DFT results

Crystal; Symmetry; System; Functional; Remark; Result; observed
MgCuNi; #156; -; DFT (LDA); -; density of states within about 0.2 eV of the Fermi energy 0.610 states/eV per atom; -
Al2Li2SiGe3O12; #1; uniaxially strained by +1.6% along [100]; DFT-PBE; -; "longest Ge bond length in the first coordination shell 1.794 Å; ⟨ε⊥⟩ -0.465 %"; -
ZnMgO2; #123; (001) biaxial strain, ε = +3%; PET-OMat-S+D3(BJ) (machine-learned potential); -; lowest zone-center optical phonon frequency (negative if imaginary) 157.4 cm⁻¹; -
Au5Rb; #191; +1.8% [1-100]/[11-20] shear strain; DFT-r2SCAN; -; "density of states within about 0.2 eV of the Fermi energy 0.211 states/eV per atom; total energy per atom referenced to zero strain 0.558 meV per atom; shear stress 0.427 GPa"; -
GaNi2Ta2; #127; -; DFT-PBE; -; "lattice parameter along the a axis 6.533 Å; cell parameter along the c axis 3.427 Å"; -
HfWSe2Te2; #187; uniaxially strained by -1% along [11-20]; DFT-PBEsol; -; theoretical Eg 0.0 eV; -
rock-salt ZrN; Fm-3m; -; DFT-PBE; doubtful; average volume per atom 12 Å³/atom; volume = 11.99 Å³/atom (diffraction)
Zr3SiGe2O12; #3; -; DFT-PBE; -; "mass per unit volume 2.946 g cm⁻³; avg. NN distance rNN 1.778 Å; lattice parameter along the a axis 5.772 Å; unit-cell parameter b 6.271 Å; cell parameter along the c axis 9.960 Å; interaxial angle β in the conventional cell 92.73 °"; -
B2NP; #156; uniaxially strained by +1% along [1-100]; DFT-PBEsol; -; lowest zone-center optical phonon frequency (negative if imaginary) 264.8 cm⁻¹; -
ReFe2Si; Fm-3m; -; DFT-PBEsol; -; magnetization M 0.7 μB per atom; -
AlCuRu; #107; -; PET-OMat-S (machine-learned potential); without LO-TO splitting; maximum zone-center phonon frequency (no LO-TO splitting) 295 cm⁻¹; -
NbTaN2; #187; +3.6% biaxial (10-10) strain at constant perpendicular cell length; WC; -; "density of states within about 0.2 eV of the Fermi energy 0.198 states/eV per atom; average band velocity magnitude at EF 3.917 10⁵ m/s"; -
ErCoCuB2; I-4m2; -; MACE-MPA-0 (machine-learned potential); -; bulk modulus K 155 GPa; -
spinel Co2NiS4; -; +1.5% biaxial (001) strain at constant perpendicular cell length; CHGNet 0.3.0 (machine-learned potential); -; "total energy per atom referenced to zero strain 3.976 meV per atom; average in-plane stress (σxx + σyy)/2 (tensile > 0) 2.794 GPa"; -
beta-SiBr4; -; at 1 GPa; r2SCAN+D3(BJ); -; "lattice parameter along the a axis 9.729 Å; unit-cell parameter b 6.490 Å; cell parameter along the c axis 9.813 Å; mass per unit volume 3.809 g cm⁻³; avg. NN distance rNN 2.189 Å; minimum distance from Br to its nearest neighbors 2.187 Å"; "SiBr4 (P21/c): a = 10.132, b = 6.7, c = 10.239 Å (147 K, synchrotron X-ray powder diffraction, on the paper's own axes); SiBr4 (cubic, Pa-3) at ambient pressure: density = 3.292 g/cm³ (194 K)"
MoWN2; #25; uniaxially strained by +0.75% along [010]; r2SCAN+rVV10; -; average volume per atom 10 Å³/atom; -
AlMnLiF6; #150; -; PBE+U; -; maximum site-projected spin moment 4.690 μ_B; -
AlSn2N; P63/mmc; -; PET-OMAD-S (machine-learned potential); -; lowest zone-center optical phonon frequency (negative if imaginary) 27.01 cm⁻¹; -
Al2GaN3; #156; -; PET-MAD-S 1.6 (machine-learned potential); -; bulk modulus K 193 GPa; -
ZnMg3O4; #166; uniaxially strained by +1% along [11-20]; DFT-r2SCAN; -; average volume per atom 9 Å³/atom; -
Ru3Mo3P2; #6; -; DFT-PBEsol; -; average volume per atom 14 Å³/atom; -
ScInN2; P4/mmm; -3% uniaxial strain along [110]; DFT-PBEsol; -; average volume per atom 12 Å³/atom; -
Sn3Si5; P3m1; on the lattice of Ge3Si5; r2SCAN+rVV10; -; density of states within about 0.2 eV of the Fermi energy 0.213 states/eV per atom; -
BaO; #129; -; DFT (LDA); -; lowest zone-center optical phonon frequency (negative if imaginary) 118.8 cm⁻¹; -
Ru4CSi3; #146; -; MACE-MPA-0 (machine-learned potential); -; "elastic constant C44 53.71 GPa; Poisson's ratio νH in the Hill approximation 0.297; polycrystalline longitudinal elastic wave velocity vl 5.610 km s⁻¹; transverse sound velocity vt of the polycrystalline aggregate 3.015 km s⁻¹; θD from elastic constants 429.6 K"; -
NbTaScYO8; #3; uniaxially strained by -2.4% along [001]; DFT-r2SCAN; -; average volume per atom 12 Å³/atom; -
Fe2PBi; #187; at 7.5 GPa; DFT-PBE; doubtful; "lattice parameter along the a axis 3.238 Å; cell parameter along the c axis 6.528 Å; mass per unit volume 9.848 g cm⁻³; minimum distance from Bi to its nearest neighbors 2.739 Å; longest Bi bond length in the first coordination shell 2.739 Å; ΔV/V -5.971 %"; -
GeSb2S4; -; 2D sheet; DFT-r2SCAN; doubtful; electron affinity χ 4.8 eV; -
NiFeRu2; #12; (001) biaxial strain, ε = -1.2%; DFT-PBEsol; -; "lattice parameter along the a axis 8.324 Å; unit-cell parameter b 2.560 Å; cell parameter along the c axis 4.560 Å; mass per unit volume 10.98 g cm⁻³; avg. NN distance rNN 2.521 Å; minimum distance from Fe to its nearest neighbors 2.532 Å"; -
PtCo4Fe5; #123; -; SevenNet-0 (machine-learned potential); "doubtful: it relaxed to a cell whose proportions differ from the given one's by over 8%; without LO-TO splitting"; maximum zone-center phonon frequency (no LO-TO splitting) 252 cm⁻¹; -
CuAgCl2; #115; -; PBE+D3(BJ); -; me* 0.29 mₑ; -
TiHfLaLiO6; #216; -; DFT-PBE; -; average volume per atom 13 Å³/atom; -